{"formula": "In2Ga3AlP6", "sg": "Cm", "xc": "PET-OMat-S (machine-learned potential)", "θD from elastic constants [K]": 373.1}
{"formula": "SnGeS3Se", "sg": "P1", "xc": "DFT-LDA", "θD from elastic constants [K]": 207.8}
{"formula": "BeCdSi2P4", "sg": "No. 82", "xc": "DFT (PBE)", "θD from elastic constants [K]": 491.6}
{"formula": "MnFe2Al intermetallic", "sg": "No. 139", "xc": "DFT (PBEsol)", "θD from elastic constants [K]": 668.5}
{"formula": "bct Sn", "sg": "I4/mmm", "experiment": "Sn (phase not stated): Debye temperature 200 K (metallic tin)", "xc": "r2SCAN meta-GGA", "θD from elastic constants [K]": 137.9}
{"formula": "Rh", "sg": "Fm-3m", "experiment": "Debye temperature 480 K (compiled low-temperature limit)", "xc": "DFT (PBEsol)", "θD from elastic constants [K]": 511.4}
{"formula": "ZnGeCS", "sg": "No. 25", "xc": "DFT (PBEsol)", "θD from elastic constants [K]": 470.2}
{"formula": "In3BP2As2", "sg": "No. 160", "xc": "DFT (PBE)", "θD from elastic constants [K]": 273.7}
{"formula": "wurtzite HgTe", "experiment": "HgTe (zinc blende, F-43m): Debye temperature 142 K (from elastic constants)", "xc": "PBEsol+D3(BJ)", "θD from elastic constants [K]": 119.7}
{"formula": "yttrium gallium nitride Y3GaN4", "sg": "No. 65", "case": "at the lattice parameters of Y3InN4", "xc": "DFT (PBEsol)", "θD from elastic constants [K]": 453.2}
{"formula": "scandium gallium nitride Sc2GaN3", "sg": "No. 164", "xc": "DFT (PBE)", "θD from elastic constants [K]": 674.4}
{"formula": "WZ GaAs", "experiment": "GaAs (zincblende, F-43m): Debye temperature 345 K (0 K, from elastic constants)", "xc": "DFT (PBE)", "θD from elastic constants [K]": 322.4}
{"formula": "In3N2As", "sg": "I-4m2", "xc": "DFT (PBE)", "θD from elastic constants [K]": 260.6}
{"formula": "B2Al4PAs5", "sg": "No. 8", "xc": "MACE-MPA-0 (machine-learned potential)", "θD from elastic constants [K]": 368.8}
{"formula": "hafnium selenide HfSe2", "sg": "No. 205", "xc": "rev-vdW-DF2", "θD from elastic constants [K]": 241.8}
{"formula": "GeSi4C5", "sg": "No. 160", "xc": "PET-OMat-S (machine-learned potential)", "θD from elastic constants [K]": 1005}
{"formula": "Zn2SeTe", "sg": "No. 156", "xc": "PBEsol+D3", "θD from elastic constants [K]": 241.1}
{"formula": "Cd5SSe4", "sg": "No. 160", "xc": "DFT (PBEsol)", "θD from elastic constants [K]": 188.3}
{"formula": "Ge3Si3N8", "sg": "No. 5", "xc": "PET-OMat-S (machine-learned potential)", "θD from elastic constants [K]": 790.0}
{"formula": "AgCu3OS", "sg": "R3m", "xc": "PBE+U+D3", "θD from elastic constants [K]": 147.4}
{"formula": "Rb2MgC2O6", "sg": "No. 166", "xc": "DFT (PBEsol)", "θD from elastic constants [K]": 367.6}
{"formula": "silver aluminum gallium sulfide Ag2AlGaS4", "sg": "No. 82", "xc": "DFT-LDA", "θD from elastic constants [K]": 275.7}
{"formula": "MgSiO3", "sg": "No. 161", "experiment": "MgSiO3 (enstatite, Pbca): Debye temperature 719 K", "xc": "r2SCAN meta-GGA", "θD from elastic constants [K]": 1016}
{"formula": "InB2Sb3", "sg": "No. 44", "xc": "PET-MAD-S 1.6 (machine-learned potential)", "θD from elastic constants [K]": 319.7}